According to PBE+D3(BJ), cubic RbBr(110) surface (space group Pm-3m) (22.4 Å film) has an electron affinity of 1.28 eV.
At the DFT (r2SCAN) level, the (110) surface of half-Heusler ScPdSb (space group F-43m) (11.1 Å film) shows an ionisation energy of 3.87 eV.
According to DFT (r2SCAN), the (010) surface of MgCd2S3 (space group Imm2) (18.4 Å film) has a theoretical band-gap energy of 2.38 eV.
At the DFT-PBE level, rhombohedral PdNi(11-20) surface (space group R-3m) (5.3 Å film) shows a work function of 4.69 eV.
At the PW91 level, tetragonal SnSb(100) surface (space group P4/mmm) (9.3 Å film) (remark: doubtful) shows a density of states within about 0.2 eV of the Fermi energy of 0.453 states/eV per atom.
According to PET-OMat-S (machine-learned potential), Se_Sb in trigonal Ga3As2Sb (space group P3m1) (1 in 4) has a substitutional energy of -0.66 eV.
At the DFT-PBEsol level, hexagonal MoP(11-20) surface (space group P-6m2) (6.4 Å film) shows an E_surf of 2.65 J/m2.
In the lab, CoFe (Pm-3m) shows an ordered moment of 2.9 μB (for Fe, ordered alloy, neutron diffraction and magnetometer). At the DFT-PBEsol level, cubic CoFe (space group Pm-3m) shows a density of states within about 0.2 eV of the Fermi energy of 0.754 states/eV per atom, an avg. Fermi velocity vF of 3.385 10⁵ m/s, a spin polarization P close to the Fermi level of -63.72 % and a maximum atom-resolved spin moment of 2.684 μ_B.
According to DFT (r2SCAN), the (100) surface of TaW2Si6 (space group C2/m) (7.9 Å film) has an average nearest-neighbour interatomic distance of 2.544 Å, a geometric slab thickness excluding atomic radii of 6.377 Å and a shortest interatomic distance of 2.504 Å.
At the DFT-PBE level, W substituting for Hf (next to 2 C and 4 N) in Hf3C2N (space group I4/mmm) (1 in 15) shows a density of states within about 0.4 eV of the Fermi energy of 0.196 states/eV per atom.
At the PBEsol+D3 level, Au substituting for Zn in ZnSnAs2 (space group P-4m2) (1 in 8) (remark: doubtful: it includes the strain energy of another functional's geometry) shows a substitutional energy of 1.11 eV.
Measurements on CrSb2 (Pnnm) find an ordered moment of 1.94 μB (marcasite, for Cr, neutron diffraction). According to DFT (LDA), marcasite-type CrSb2 (remark: not the ground state) has a density of states within about 0.4 eV of the Fermi energy of 0.464 states/eV per atom, a spin polarization P close to the Fermi level of -6.08 % and a maximum atom-resolved spin moment of 3.321 μ_B.
According to MACE-MPA-0 (machine-learned potential), tetragonal ordered Hf0.5Ti0.5O2(100) surface (space group P-421m) (4.8 Å film) has an E_surf of 0.79 J/m2.
At the DFT-PBE level, Co_Ni^× in tetragonal CoNiSi4 (space group P4/mmm) (24-atom cell, from the pure elements) (remark: doubtful: it includes the strain energy of another functional's geometry) shows a formation enthalpy of -0.24 eV.
At the PET-MAD-S 1.6+D3(BJ) (machine-learned potential) level, rhombohedral MgZn4S4Se(11-20) surface (space group R3m) (5.9 Å film) shows an E_surf of 0.66 J/m2.
At the DFT-PBEsol level, tetragonal PbBi (space group P4/mmm) shows a density of states within about 0.2 eV of the Fermi energy of 0.522 states/eV per atom and an avg. Fermi velocity vF of 11.20 10⁵ m/s.